Li6NiCo2O6F3 [P21/c] / r2SCAN+U / mean atomic volume: 8 Å^3/atom
PdPt2CdGa2 [Cmmm] / DFT (r2SCAN) / mean atomic volume: 18 Å^3/atom
RbMnS2 [C2/c] / r2SCAN+rVV10 / mean atomic volume: 27 Å^3/atom
La3Al2Si2 [Immm] / DFT (r2SCAN) / maximum atomic magnetic moment μ_max: 0.19 μB / μ_0M_s: 0.00 T / abs(P(E_F)): 0.0 % / E(lowest non-FM order) − E(FM): -5 meV per magnetic atom
Sr2Ge2TeO9 [I222] / DFT (r2SCAN) / highest piezoelectric coupling k² for thickness-shear vibration: 6.3 % / maximum effective transverse piezoelectric coefficient e31,f: 0.85 C m⁻² / highest thin-film figure of merit for energy harvesting (e31,f²/ε): 6.6 GPa
Pb2GeCl6 [P212121] / r2SCAN+rVV10 / mean atomic volume: 25 Å^3/atom
LiBaCoH6 [R3m] / DFT (r2SCAN) / total (electronic + ionic) dielectric constant: 14
LuNiC2 [Amm2] / DFT (r2SCAN) / compression modulus: 178 GPa
BaZrN2 [R-3m] / hybrid DFT (HSE06) / calculated E_gap: 0.5 eV; vs experiment: BaZrN2 (P4/nmm): band gap 1.97 eV (polycrystal, optical absorption edge)
LaBiO4 [C2/c] / DFT (r2SCAN) / mass density: 7.84 g/cc / cohesive energy per atom: 5.06 eV atom⁻¹
spinel SnGe2N4 / GW (G0W0@r2SCAN) / calculated E_gap: 2.8 eV
TlPbBr2Cl [Cmcm] / r2SCAN+rVV10 / total magnetic moment per atom: 0.0 μ_B/atom
ZrCl2 [P63/mmc] / HSE06+D3 / calculated direct band gap: 2.11 eV / mass density: 4.40 g/cc / energy relative to the most stable decomposition products: -110 meV per atom
SnS [Pnma] / a calculation of effective masses (r2SCAN on HSE06+D3's structure, without spin-orbit coupling) / ⟨m_h*⟩: 0.28 mₑ / conduction-band density of states effective mass: 0.53 mₑ / electron effective mass in the lightest direction: 0.15 mₑ / heaviest principal electron mass: 0.33 mₑ / CB to CB+1 separation ΔE at the CBM k-point: 0.85 eV / hole DOS mass: 0.63 mₑ; vs experiment: hole mass 0.95 m_e (orthorhombic, density-of-states), electron mass 0.45 m_e (orthorhombic, density-of-states)
BaHfS3 [P63/mmc] / DFT (r2SCAN) / mean atomic volume: 26 Å^3/atom
Tl2CoPt3Se6 [P-3m1] / DFT (r2SCAN) / mass density: 9.63 g/cc / energy relative to the most stable decomposition products: 20 meV per atom / cohesive energy per atom: 3.89 eV atom⁻¹ / Fermi-level density of states: 0.31 per eV per atom
TiGeSi [Cmcm] / a learned potential, on a structure that the potential relaxed and DFT didn't / volume of the MLFF-optimized structure without DFT optimization: 15.02 Å^3/atom / MLIP formation energy (MLIP-relaxed structure, no DFT relaxation): -0.443 eV atom⁻¹ / ΔE_MLIP vs. competing phases (MLIP-relaxed, not DFT-relaxed): 29 meV per atom
Mg3Hg2 [P4/mbm] / DFT (r2SCAN) / solar absorptivity of a planar surface: 17 % / LSPR quality factor −ε′/ε″ (λ = 250 nm): 2.53 / optical reflectance for 250 nm light: 75 % / visible light transmission (VLT) at 10 nm film thickness: 21 %
Ba4OCl6 [P63mc] / G0W0@r2SCAN / minimum direct G0W0 band gap (r2SCAN starting point): 6.87 eV / lowest direct bandgap relative to the fundamental bandgap (one-shot GW from r2SCAN): 0.14 eV
CaNiSi3 [I4mm] / DFT (r2SCAN) / r2SCAN resistivity of a square wire of width 8 nm at 300 K: 28.9 μΩ-cm
YCuZnP2 [P3m1] / r2SCAN, of the electrons alone, at long wavelengths / optical index n: 3.950 / birefringence magnitude: 0.167
Cu2In [Fd-3m] / r2SCAN with the coupling to phonons / γ (r2SCAN): 2.12 mJ/(mol K²)
ScNbGaC [P-3m1] / DFT (r2SCAN) / calculated E_gap: 0.0 eV
LuPd2Zn3 [P6/mmm] / DFT (PBE) / mass density: 9.47 g/cc / energy relative to the most stable decomposition products: -26 meV per atom / cohesive energy per atom: 3.09 eV atom⁻¹ / Fermi-level density of states: 0.53 per eV per atom
La2SiO4Se [Pbcm] / hybrid DFT (HSE06) / E_form: -3.2 eV atom⁻¹
Bi4O7 [P212121], without spin polarization / r2SCAN+rVV10 / mass density: 9.43 g/cc / cohesive energy per atom: 3.99 eV atom⁻¹
Na2Te [Fm-3m] / DFT (r2SCAN) / mass density: 2.99 g/cc / energy relative to the most stable decomposition products: -217 meV per atom / cohesive energy per atom: 2.60 eV atom⁻¹; vs experiment: density 2.9 g/cm³, cohesive energy 2.52 eV per atom (heats of formation)
Pd2PtH2 [Pbam] / DFT (PBEsol) / total magnetic moment per atom: 0.0 μ_B/atom
ZnAl [P-6m2] / DFT (PBEsol) / E_form: 0.0 eV atom⁻¹
TlTa2Se4 [Imm2] / r2SCAN with spin-orbit coupling / average spin splitting at the Fermi level (r2SCAN): 161 meV
HfRuP [Pnma] / DFT (r2SCAN) / mean atomic volume: 15 Å^3/atom
LiSmSe2 [P3m1], temperature: 300, carriers: holes, doping: 19 / perturbation theory (PBEsol) / ε_∞ used in AMSET: 6.2